crystal, space group, system, functional, remark, result, experiment
BN, -, sheet, DFT (PBE), -, electron affinity 1.18 eV, -
B2 Ge1 O6 Pb1, No. 148, -, SevenNet-0 (machine-learned potential), -, volume 11.4 Å³ per atom, -
S2 Sn1, No. 122, -, GW (G0W0 from PBE), -, theoretical smallest direct gap 2.638 eV, "S2 Sn1 (CdI2 type (C6), P-3m1): smallest direct gap 2.88 eV (direct transition, optical absorption)"
Co2 Ni1 Pd1, No. 11, "(100) biaxial strain, ε = -1%", DFT (PBEsol), -, net moment 1.08 μB per atom, -
alpha-WC, -, -, DFT (PBE), -, "resistivity times mean free path, ρλ (along c) 29.69 10⁻¹⁶ Ω m²", -
Ba2 O6 Pb1 Sn1, No. 123, -, PW91, -, theoretical band gap 0.00 eV, -
Ni2 Pd1 Pt1, No. 12, -2% uniaxial strain parallel to [100], DFT (PBEsol), -, lattice constant a 8.319 Å; lattice constant b 2.675 Å; lattice constant c 4.651 Å; density 13.65 g/cm³; mean distance to the nearest neighbour 2.552 Å; shortest distance from Pd to its first shell of neighbours 2.556 Å, -
PbFCl-type LaOCl, -, -, WC, doubtful, hole mass (harmonic mean over directions) 1.031 m_e, -
ordered Ta0.25Nb0.75P, No. 5, "-1.5% uniaxial deformation along [100], cell otherwise fixed", DFT (PBEsol), -, mean distance to the nearest neighbour 2.492 Å; shortest distance from Ta to its first shell of neighbours 2.491 Å; longest distance from Ta to its first shell of neighbours 2.524 Å, -
Cu1 K1 S4 Y2, No. 63, "biaxially strained by +1% in the (001) plane, cell otherwise fixed", PET-OMAD-S+D3(BJ) (machine-learned potential), -, "energy relative to the unstrained cell 1.947 meV/atom; mean in-plane stress, positive in tension 1.422 GPa", -
Al2 In1 N4 Sc1, No. 123, -, AM05, -, volume 10.3 Å³ per atom, -
hexagonal CsCdBr3, -, +2% uniaxial strain parallel to [11-20], DFT (PBE), -, lowest optical phonon at the zone centre (negative if imaginary) 13.28 cm⁻¹; mean electronic relative permittivity 3.237; long-wavelength refractive index (mean over directions) 1.799, "unstrained CsCdBr3 (P63/mmc): refractive index 1.76 (at 1000 nm, quoted in a review table)"
Al1 In1 O6 Zn3, No. 160, "(0001) biaxial strain, ε = -0.5%", DFT (r2SCAN), -, volume 11.4 Å³ per atom, -
HfZr2SiO8, Pmmm, -, DFT (r2SCAN), -, volume 11.6 Å³ per atom, -
C1 Hf2 N1, No. 166, "(0001) biaxial strain, ε = -1%", DFT (PBEsol), -, lattice constant a 3.186 Å; lattice constant c 15.87 Å; density 13.68 g/cm³; mean distance to the nearest neighbour 2.260 Å; shortest distance from N to its first shell of neighbours 2.276 Å; longest distance from N to its first shell of neighbours 2.276 Å, -
ordered Mg0.5Zn0.5O, No. 123, "(001) biaxial strain, ε = +2%", GW (G0W0 from PBE), -, theoretical smallest direct gap 3.829 eV, "Mg0.5Zn0.5O (alloy, P63mc): band gap 4.5 eV (film)"
N2 Ti1 W1, No. 123, -, LAK, -, density of states within about 0.2 eV of the Fermi level 0.490 states/eV per atom, -
Ba1 Bi2 Mg2, No. 164, -, GW (G0W0 from PBE), -, theoretical smallest direct gap 0.988 eV, -
ordered Sc0.75In0.25N, No. 12, "C2/m configuration, 46% heteroatomic pairs", DFT (PBEsol), -, theoretical band gap 0.64 eV, -
Co4 Mn1 Ni3, No. 115, -2% uniaxial strain parallel to [001], DFT (PBEsol), -, density of states within about 0.2 eV of the Fermi level 1.087 states/eV per atom; spin polarisation near the Fermi level -39.94 %; largest spin moment on one atom 2.904 μB, -
ordered Ge0.5Si4.5C, No. 156, -, optB86b-vdW, -, density of states within about 0.4 eV of the Fermi level 0.092 states/eV per atom, -
KSrCO3F, P-6m2, -, PBE+D3(BJ)-ATM, -, static permittivity 11.2, -
ferroelectric LiTaO3, -, "(0001) biaxial strain, ε = +2.4%", DFT (PBE), -, theoretical band gap 3.63 eV, unstrained LiTaO3 (R3c): band gap 4.6 eV
CoPtPdRu, Pmmm, on the lattice of CoPtPdNi, LDA (VWN), -, net moment 0.47 μB per atom, -
corundum-type V2O3, No. 167, -, DFT (r2SCAN), -, net moment 0.00 μB per atom, -
SiO2, P6422, -, GW (G0W0 from PBE), -, theoretical band gap 8.58 eV, SiO2 (phase not stated): band gap 9.0 eV (300 K)
C1 N1 Ta1 Zr1, No. 156, +2.4% uniaxial strain parallel to [1-100], DFT (PBEsol), -, lattice constant a 3.110 Å; lattice constant c 5.756 Å; density 10.44 g/cm³; mean distance to the nearest neighbour 2.255 Å; shortest distance from N to its first shell of neighbours 2.247 Å; longest distance from N to its first shell of neighbours 2.344 Å, -
Pd2 Rh1 Sn1 V2, No. 164, -, DFT (PBE), -, net moment 0.69 μB per atom, -
Cd1 Ge1 Hf1 O6 Zn1, No. 146, -, DFT (PBEsol), -, theoretical band gap 2.26 eV, -
GeBi2Te4, I-4m2, -, DFT (PBE), -, volume 34.0 Å³ per atom, GeBi2Te4 (R-3m): volume 29.61 Å³/atom (diffraction)
Cd1 Se1 Sn4 Te4, No. 107, -, DFT (PBE), -, density 6.284 g/cm³; mean distance to the nearest neighbour 3.077 Å; lattice constant a 4.454 Å; lattice constant c 31.34 Å; mean distance from the Cd site to its 6 nearest neighbours 3.129 Å, -
6H-SiC, P63mc, -1.2% biaxial strain in the (11-20) plane, Tersoff (force field), -, "energy relative to the unstrained cell 5.174 meV/atom; mean in-plane stress, positive in tension -6.784 GPa", -